{"compound": "Pb7Bi4Se13", "space_group": "C2/m", "method": "HSE06+D3", "mean atomic volume [Å3/atom]": 27.8, "experiment": "volume = 28.80 Å³/atom (300 K, diffraction)"}
{"compound": "LaRu4P12", "space_group": "Im-3", "method": "optB88-vdW", "C33 [GPa]": 287, "C44 [GPa]": 101, "C66 [GPa]": 101}
{"compound": "BaV6O11", "space_group": "P63/mmc", "method": "r2SCAN", "theoretical bandgap [eV]": 0.00}
{"compound": "Cs3As", "space_group": "P63cm", "system": "at the r2SCAN+rVV10 geometry", "method": "HSE06 with spin-orbit coupling", "theoretical bandgap [eV]": 0.65}
{"compound": "rocksalt YbAs", "method": "vdW-DF2", "net spin moment [μB/atom]": 0.00}
{"compound": "MgCr2O4", "space_group": "Fd-3m", "method": "vdW-DF3-opt2", "remark": "in its own antiferromagnetic order", "net spin moment [μB/atom]": 0.00}
{"compound": "alpha-BiB3O6", "space_group": "C2", "method": "r2SCANh", "total (electronic + ionic) dielectric constant": 8.4, "experiment": "static permittivity = 12 (α, single crystal, 298 K, eps11 component, constant stress, impedance method)"}
{"compound": "Cr3B4", "space_group": "Immm", "method": "optB88-vdW", "net spin moment [μB/atom]": 0.00}
{"compound": "Be4Si2O7(OH)2", "space_group": "Cmc21", "method": "PBE", "mean atomic volume [Å3/atom]": 9.2, "experiment": "volume = 8.94 Å³/atom (diffraction)"}
{"compound": "Tl2CdSnSe4", "space_group": "I-42m", "system": "on the r2SCAN+rVV10 structure", "method": "QSGW", "theoretical minimum direct band gap [eV]": 1.91, "experiment": "band gap = 1.32 eV (300 K, optical absorption)"}
{"compound": "RhGe", "space_group": "Pnma", "method": "r2SCAN", "mean atomic volume [Å3/atom]": 15.2, "experiment": "volume = 15.01 Å³/atom (diffraction)"}
{"compound": "pyrite-type SiAs2", "system": "at the r2SCAN geometry", "method": "mBJ", "theoretical bandgap [eV]": 0.00}